DFT results

Q: What does DFT (PBEsol) give for TiCu2Cs2Se4 in P42/mcm, no. 132 (at 1 gigapascals)?
A: The calculated E_gap is 1.3 eV.

Task: estimate the DFT (PBEsol) result for HgCd5S6 in P-3m1, no. 164.
Answer: a-axis lattice constant 3.829 Å, unit-cell parameter c 18.78 Å, volumetric mass density 6.649 g/cm^3 and average nearest-neighbor distance ⟨d_NN⟩ 2.704 Å

Task: estimate the PBE+D3(BJ) result for AlB5N6 in P-62m, no. 189 (uniaxial strain ∥ [1-100]: -4.5%, transverse dimensions constant).
Answer: average nearest-neighbor distance ⟨d_NN⟩ 1.445 Å, minimum first-shell distance around B 1.371 Å and longest B–neighbour distance in the first coordination sphere 1.500 Å

Task: estimate the PET-OMat-S (machine-learned potential) result for HfZr2N3 in Immm, no. 71.
Answer: cell volume per atom 12 Å³ per atom

Q: What does DFT (PBEsol) give for Ti2SiGeN4O2 in P1, no. 1 (+1% (001) biaxial strain)?
A: The E_strain is 1.134 meV per atom and the ⟨σ_∥⟩ (tension positive) is 1.491 GPa.

Task: estimate the MACE-MPA-0 (machine-learned potential) result for Ti4In2NO in P-3m1 (remark: without LO-TO splitting).
Answer: ω_max(Γ) 510 cm⁻¹

Q: What does DFT (PBE) give for In3AlN4 in P-43m?
A: The volumetric mass density is 6.108 g/cm^3, the average nearest-neighbor distance ⟨d_NN⟩ is 2.026 Å, the a-axis lattice constant is 4.880 Å and the ⟨d⟩ from the In site to its 4 NNs is 2.180 Å.

Q: What does PET-OMAD-S (machine-learned potential) give for SnSi2O6 in C2, no. 5 (+3.6% shear deformation between [001] and [010])?
A: The E_strain is 1.421 meV per atom and the shearing stress is 0.853 GPa.

Q: What does PBE+D3(BJ) give for Cd2SSe in P3m1, no. 156?
A: The cell volume per atom is 27 Å³ per atom.

Q: What does DFT (PBEsol) give for Pb2TeS in R-3m, no. 166 (uniaxial strain ∥ [11-20]: +2%, transverse dimensions constant)?
A: The average nearest-neighbor distance ⟨d_NN⟩ is 3.024 Å, the minimum first-shell distance around Pb is 2.967 Å and the longest Pb–neighbour distance in the first coordination sphere is 3.215 Å.

Q: What does DFT (PBEsol) give for TiCoLa2O6 in P4/mmm, no. 123?
A: The DOS within ~0.2 eV of E_F is 0.186 states/eV per atom, the electron spin polarization in an energy window around E_F is -11.27 % and the maximum site-projected spin moment is 0.431 μB.
In the lab, TiCoLa2O6 (P21/c) shows an ordered moment of 2.88 μB (for Co, 1.5 K, neutron powder diffraction).

Q: What does PET-OMAD-S (machine-learned potential) give for In2YSc3N6 in C2/m, no. 12?
A: The bulk modulus is 185 GPa.

Task: estimate the DFT (PBEsol) result for TiMoN2 in R-3m, no. 166.
Answer: formation energy per atom -1.1 eV/atom

Task: estimate the DFT (PBE) result for layered LiTiO2 in R-3m.
Answer: DOS within ~0.2 eV of E_F 0.437 states/eV per atom and average v_F 3.530 10⁵ m/s

Task: estimate the DFT (PBEsol) result for Au3Cu in Pm-3m, no. 221.
Answer: volumetric mass density 17.33 g/cm^3, average nearest-neighbor distance ⟨d_NN⟩ 2.809 Å, a-axis lattice constant 3.973 Å and ⟨d⟩ from the Cu site to its 12 NNs 2.809 Å
When it is measured, a = 3.98 Å (cubic, ordered).

Task: estimate the SevenNet-l3i5 (machine-learned potential) result for PbGe7 in Pmm2, no. 25.
Answer: Hill shear modulus 19.76 GPa, E_Hill 52.76 GPa, Poisson's ratio (Voigt–Reuss–Hill average) 0.335, polycrystalline longitudinal sound velocity 3.729 km/s, aggregate shear-wave velocity V_S 1.856 km/s and Θ_D (elastic) 209.6 K